At the r2SCAN+U+rVV10 level, PbTiO2 in No. 12 shows a heat of formation of -2.44 eV per atom.
According to r2SCAN+U+rVV10, Ni3SnO5 in No. 14 has a heat of formation of -1.44 eV per atom.
According to r2SCAN, Zn2TiWN4 in P63/mmc has a heat of formation of -0.70 eV per atom.
At the r2SCAN level, LaCmAu2 in No. 57 shows a heat of formation of -0.86 eV per atom.
At the r2SCAN level, SbAs in No. 166 shows a heat of formation of 0.02 eV per atom.
According to r2SCAN, Li2C2 in No. 71 has a heat of formation of -0.08 eV per atom. When Li2C2 (Immm) is measured, the formation enthalpy is -59.4 kJ/mol (298.15 K, evaluated thermochemical table).
According to r2SCAN, Sr2Mo2O5 in C2/m has a heat of formation of -2.48 eV per atom.
At the r2SCAN+rVV10 level, Zn3Sn3P4 in No. 113 shows a heat of formation of -0.18 eV per atom.
According to r2SCAN, BaCoTe3 in No. 14 has a heat of formation of -0.91 eV per atom.
At the r2SCAN+U level, NiTiSiO5 in No. 11 shows a heat of formation of -2.70 eV per atom.
According to r2SCAN, LiAg2VO4 in No. 121 has a heat of formation of -1.66 eV per atom.
At the r2SCAN level, K2MgMn2P2F2 in No. 139 shows a heat of formation of -1.72 eV per atom.
According to r2SCAN+U, T′-Nd2CuO4 in I4/mmm has a heat of formation of -2.90 eV per atom.
At the r2SCAN level, Co3ZnGa3 in No. 107 shows a heat of formation of -0.11 eV per atom.
At the r2SCAN+rVV10 level, ZnSnSiO5 in No. 67 shows a heat of formation of -2.13 eV per atom.
According to r2SCAN, GdSc3O6 in No. 7 has a heat of formation of -3.78 eV per atom.
At the r2SCAN level, FeCo4 in No. 87 shows a heat of formation of -0.08 eV per atom.
According to r2SCAN+rVV10, RbLa2C6O6N6Cl in P63/m has a heat of formation of -1.46 eV per atom.
According to r2SCAN, Sr3WCr2MnCu2 in P-3m1 has a heat of formation of 0.11 eV per atom.
At the r2SCAN level, VRhGa2 in No. 4 shows a heat of formation of -0.41 eV per atom.
According to r2SCAN+rVV10, Bi3NbO5 in No. 7 has a heat of formation of -1.73 eV per atom.
At the r2SCAN level, Sr3MgTcO6 in R-3c shows a heat of formation of -2.72 eV per atom.
At the r2SCAN level, PtSc2O5 in No. 9 (no spin) shows a heat of formation of -2.59 eV per atom.
According to r2SCAN+rVV10, MnCoAsF in No. 6 has a heat of formation of -1.19 eV per atom.